Simulation summary

When rhombohedral Ba2LaTaO6 in R-3, rhombohedral is calculated with SevenNet-0 (machine-learned potential), the volume is 17 Å³/atom. We ran PBE on monoclinic SnGe5 in C2/m, monoclinic ((001) plane strained biaxially by -1%) and found that its volume is 26 Å³/atom. We ran PBEsol on antiperovskite Ca3PbO and found that its volume is 22 Å³/atom. Experimentally, Ca3PbO (Pm-3m) has a volume of 22.77 Å³/atom (diffraction). When cubic NbWCo4 in F-43m, cubic is calculated with r²SCAN (remark: doubtful), the volume is 13 Å³/atom.